DFT results

Crystal & Space group & System & Functional & Remark & Result & observed \\
\hline
RbNaPtH$_{2}$ & R3m, rhombohedral & - & LDA & - & V/N 22.4 Å³/atom & - \\
Fe$_{2}$Co & I4/mmm, tetragonal & - & r2SCAN & without LO-TO splitting & ω$_{max}$(Γ) 328 cm^-1 & - \\
KPbSeI & R3m, rhombohedral & - & rMS-RPBEl & - & V/N 38.4 Å³/atom & - \\
Zn3RhGa2 & Immm & - & PBEsol & - & D(E) averaged from about 0.2 eV below to about 0.2 eV above E$_{F}$ 0.344 states/eV per atom; G$_{H}$ 40.88 GPa; VRH-averaged elastic modulus E 107.4 GPa; Poisson's ratio from the Hill-averaged bulk and shear moduli 0.314; v$_{L}$ (polycrystal) 4.411 km/s; transverse wave speed c$_{T}$ in a polycrystalline solid 2.298 km/s & - \\
Bi$_{3}$SbS$_{3}$Te$_{3}$ & Pm, monoclinic & [010] axis strained uniaxially by -0.8% & rVV10 & - & V/N 30.9 Å³/atom & - \\
CsSrP & R-3m, rhombohedral & - & HSE06 & - & calculated VBM–CBM gap 0.50 eV & - \\
Ti3In & Pm-3n & - & MACE-MPA-0 (machine-learned potential) & - & V/N 18.2 Å³/atom & - \\
CaYAgIn & F-43m, cubic & - & HSE06 & doubtful: it includes the strain energy of another functional's geometry & heat of formation -0.45 eV atom⁻¹ & - \\
FrAuS & Cmcm, orthorhombic & - & MS1 & - & heat of formation -0.79 eV atom⁻¹ & - \\
ZnAlPS & R3m, rhombohedral & - & SCAN & - & hole effective mass (harmonic mean over directions) 0.386 m0 & - \\
Ge$_{3}$S$_{5}$Se & R3, rhombohedral & - & rVV10 & doubtful: the gap is so narrow that the bands may be inverted & conduction-band effective mass 0.31 m0 & - \\
scandium monosulfide & P6$_{3}$/mmc, hexagonal & - & r2SCAN & - & V/N 18.1 Å³/atom & ScS (Fm-3m): volume = 17.23 Å³/atom (diffraction) \\
Nb$_{2}$Co & I4/mcm, tetragonal & under biaxial strain of -3% in the (110) plane & r2SCAN & - & D(E) averaged from about 0.2 eV below to about 0.2 eV above E$_{F}$ 0.862 states/eV per atom; strain energy 22.54 meV per atom; average in-plane normal stress (+ tensile, − compressive) -8.361 GPa & - \\
RbIn$_{4}$I$_{5}$ & I4/m, tetragonal & - & PBEsol & without LO-TO splitting & ω$_{max}$(Γ) 112 cm^-1 & - \\
GaAl$_{3}$As$_{3}$Sb & P3m1, trigonal & +2.4% equibiaxial strain in (0001), other strain components zero & GFN1-xTB (tight binding) & - & strain energy 11.70 meV per atom; average in-plane normal stress (+ tensile, − compressive) 3.169 GPa & - \\
HgTlAlSeTe3 & P1 & - & PBEsol & - & K$_{0}$ 28 GPa & - \\
CaLaAg4 & Imm2 & - & r2SCAN & - & heat of formation -0.29 eV atom⁻¹ & - \\
La$_{2}$Au & Immm, orthorhombic & - & BLYP & - & D(E) averaged from about 0.4 eV below to about 0.4 eV above E$_{F}$ 1.764 states/eV per atom & - \\
BaSrCdSb$_{2}$ & Cmc2$_{1}$, orthorhombic & - & PBEsol & - & heat of formation -0.90 eV atom⁻¹ & - \\
SrAgSb & P-6m2, hexagonal & - & HSE06 & - & D(E) averaged from about 0.2 eV below to about 0.2 eV above E$_{F}$ 0.097 states/eV per atom & - \\
Li$_{2}$RbPSe$_{3}$S & Cm, monoclinic & - & r2SCAN+D4 & - & direction-averaged optical dielectric constant 4.303; directionally averaged long-wavelength refractive index 2.074 & - \\
Mo2SnP & Pmn21 & - & LDA & - & D(E) averaged from about 0.2 eV below to about 0.2 eV above E$_{F}$ 0.691 states/eV per atom & - \\
As2S2Se & R-3m & - & HSE06+D3 & - & calculated VBM–CBM gap 1.26 eV & As2S2Se (amorphous): optical gap = 2.1 eV \\
cubic titanium disulfide & Fd-3m, cubic & under biaxial strain of -2.25% in the (110) plane & LDA & without LO-TO splitting & ω$_{max}$(Γ) 406 cm^-1 & - \\
TiNb$_{2}$Al$_{2}$ & P4/mbm, tetragonal & - & PBEsol & - & calculated VBM–CBM gap 0.00 eV & - \\
Hf$_{2}$CO & P4/nmm, tetragonal & - & LAK & doubtful: it relaxed to a cell whose proportions differ from the given one's by over 8% & heat of formation -1.76 eV atom⁻¹ & - \\
Ba$_{2}$AuO$_{2}$F & R-3m, rhombohedral & - & PET-OMAD-S (machine-learned potential) & - & K$_{0}$ 46 GPa & - \\
Pt$_{3}$Al & Pm-3m, cubic & - & HISS+SOC & - & V/N 14.4 Å³/atom & - \\
AuCu$_{2}$VSe$_{4}$ & P-42m, tetragonal & - & PET-MAD-S 1.6 (machine-learned potential) & - & lowest zone-centre optic mode frequency (negative when imaginary) 43.02 cm^-1; κ$_{l}$,avg (300 K) 1.180 W m⁻¹ K⁻¹; basal-plane (⊥ c) lattice thermal conductivity at room temperature 1.235 W m⁻¹ K⁻¹; phonon thermal conductivity along the c-axis at room temperature 1.069 W m⁻¹ K⁻¹; mean κ$_{lat}$ of the monoisotopic crystal at room temperature 1.185 W m⁻¹ K⁻¹ & - \\
Fr$_{2}$CsK$_{3}$Cl$_{6}$ & C2/m, monoclinic & at the lattice parameters of Fr$_{2}$CsK$_{3}$Br$_{6}$ & TASK & - & calculated VBM–CBM gap 7.80 eV & - \\
tetragonal CaMoSe₄ & I4₁/a, no. 88 & - & GW (G0W0 from HSE06) & - & calculated VBM–CBM gap 1.08 eV & - \\
SnSi$_{4}$O$_{9}$ & C2, monoclinic & - & MACE-MPA-0 (machine-learned potential) & without LO-TO splitting & ω$_{max}$(Γ) 1043 cm^-1 & - \\